C12H14N4O2 (space group P21/c), at 4.5 GPa / PET-OMat-S+D3(BJ) (machine-learned potential) / cell volume per atom 7.4 Å^3/atom; vs experiment: C12H14N4O2 (P21/c) at ambient pressure: volume 9.33 Å³/atom (288 K, diffraction)
L12 TiCo3 (space group Pm-3m), +1.5% uniaxial strain along [111], other dimensions held / GGA-PBEsol (remark: doubtful) / density of states within about 0.2 eV of the Fermi energy 1.254 states/eV per atom / spin polarisation near the Fermi level -53.57 % / uniaxial tensile stress (negative in compression) 5.019 GPa